First-principles data

With LDA, we obtain for Br (bromine) (Pbcm, No. 57) a computed band gap of 0.84 eV. Calculations on the niobium iron germanide Nb₄Fe₅Ge (P4/mmm, No. 123) with MS-B86bl yield a net magnetic moment of 0.49 μB/atom. With PBEsol, we obtain for Ag2 Al1 Ga1 Se6 Zn2 (P1, No. 1) (uniaxial strain ∥ [010]: -3%) an energy relative to the unstrained cell of 4.113 meV/atom and a uniaxial stress, positive in tension of -1.791 GPa. Calculations on Cs2HfClBr5 (I4mm) with PBEsol (remark: doubtful) yield a mean electron effective mass of 1.37 m_e. With r2SCAN, we obtain for C₄H₈N₂S₄ (C2/m, No. 12) (remark: doubtful: it includes the strain energy of another functional's geometry) a formation energy of -0.03 eV/atom. With r2SCAN, we obtain for C13H11Br2N2Sb (Cm) (+1.6% biaxial strain in the (001) plane, other dimensions held) a mean distance to the nearest neighbour of 1.292 Å, a shortest distance from Br to its first shell of neighbours of 2.728 Å and a longest distance from Br to its first shell of neighbours of 3.043 Å. Calculations on Nb1 Pt3 S4 Se4 (P3m1, No. 156) (pressure: 1 GPa) with rMS-RPBEl yield a computed band gap of 0.00 eV. When C14H16Cu2N8S4 (P-1) at ambient pressure is measured, the volume is 11.05 Å³/atom (100 K, diffraction). Calculations on C₁₄H₁₆Cu₂N₈S₄ (P1̄, No. 2) (pressure: 1 GPa) with r²SCAN+D3(BJ) yield a volume of 10.1 Å³/atom. Calculations on intermetallic Pt₂AgIn₄ (R3̄m, No. 166) (lattice fixed to that of Ni₂AgIn₄) with r2SCAN yield a density of states within about 0.2 eV of the Fermi level of 0.383 states/eV per atom, a shear modulus (Hill average) of 17.98 GPa, a Young's modulus (Hill average) of 51.82 GPa, an elastic constant C11 of 150.3 GPa, an elastic constant C12 of 142.9 GPa and an elastic constant C13 of 132.7 GPa. With TASK, we obtain for NaAlS2 (R3m) a mean electron effective mass of 0.45 m_e. With PBEsol, we obtain for intermetallic Au₃Ag₄ (Immm, No. 71) a computed band gap of 0.00 eV. Calculations on Mg2 Pb3 S2 Se3 (Imm2, No. 44) (uniaxial strain ∥ [100]: -0.75%) with SevenNet-0 (machine-learned potential) yield an energy relative to the unstrained cell of 0.282 meV/atom and a uniaxial stress, positive in tension of -0.477 GPa.